Calculated properties

Formula	Space group	Functional	Result	experiment
Li4Zn2SiGeO8	Pm	PBEsol	mass density 3.861 g/cm^3; average nearest-neighbor distance 1.798 Å; a 4.988 Å; lattice parameter b 6.140 Å; lattice constant c 5.438 Å; lattice angle β of the conventional cell 90.07 deg	-
Cd2Al3CrS8	R-3m	PBE	mass density 3.680 g/cm^3; average nearest-neighbor distance 2.449 Å; a 7.306 Å; lattice constant c 17.99 Å; average bond length from Cr to its 6 closest atoms 2.438 Å; average bond length from Al to its 6 closest atoms 2.444 Å	-
orthorhombic V$_2$ZrC$_3$	Immm, #71	PBEsol	mass density 6.292 g/cm^3; average nearest-neighbor distance 2.105 Å; a 3.045 Å; lattice parameter b 4.362 Å; lattice constant c 9.105 Å; average bond length from Zr to its 6 closest atoms 2.220 Å	-
monoclinic ordered Si$_{1.5}$Ge$_{1.5}$N$_4$	Pm, #6	PBE	mass density 4.220 g/cm^3; average nearest-neighbor distance 1.773 Å; a 7.879 Å; lattice parameter b 3.017 Å; lattice constant c 7.886 Å; lattice angle β of the conventional cell 119.6 deg	-
orthorhombic GaInPSb	Pmm2, #25	PBEsol	mass density 5.215 g/cm^3; average nearest-neighbor distance 2.518 Å; average bond length from In to its 4 closest atoms 2.666 Å; average bond length from Ga to its 4 closest atoms 2.531 Å	-
cubic Zn$_8$Ag$_5$Cd$_3$	Pm$\bar{3}$m, #221	PBEsol	mass density 9.154 g/cm^3; average nearest-neighbor distance 2.712 Å; a 6.332 Å; average bond length from Ag to its 8 closest atoms 2.730 Å; average bond length from Cd to its 8 closest atoms 2.762 Å	-
M'-TaYO$_4$	-	PBE	mass density 7.369 g/cm^3; average nearest-neighbor distance 1.984 Å; a 5.141 Å; lattice parameter b 5.526 Å; lattice constant c 5.330 Å; lattice angle β of the conventional cell 96.43 deg	a = 5.11, c = 5.292 Å (XRD, on the paper's own axes); TaYO4 (M' monoclinic, P2/c): density = 7.55 g/cm³ (lightly doped phosphor)
rhombohedral Al$_2$TiScO$_6$	R3, #146	PBEsol	mass density 4.178 g/cm^3; average nearest-neighbor distance 1.908 Å; a 5.018 Å; lattice constant c 13.28 Å; average bond length from Sc to its 6 closest atoms 2.116 Å; average bond length from Ti to its 6 closest atoms 2.048 Å	-